Calculated properties

At the PET-MAD-S 1.6+D3(BJ) (machine-learned potential) level, monoclinic Zn₃SSeTe (space group Cm) shows an average volume per atom of 23.0 Å³ per atom.
According to DFT-LDA, hexagonal CaKCO₃F(112̄0) (space group P6̄m2) (5.2-Å-thick slab) has an electron affinity χ of 1.53 eV.
At the HSE06@PBE level, a freestanding sheet of γ-InSe (space group R3m) (3L) shows an electron affinity χ of 4.47 eV. In the lab, InSe (layered, R3m) shows an electron affinity of 4.45 eV (few layers).
According to hybrid DFT (HSE06), rock-salt SnSe (space group Fm-3m) (remark: doubtful: the k-points may have missed a band edge, or a crossing of bands) has a theoretical energy gap of 0.22 eV. When SnSe (orthorhombic alpha-SnSe, Pnma) is measured, the band gap is 0.96 eV (single crystal, 300 K).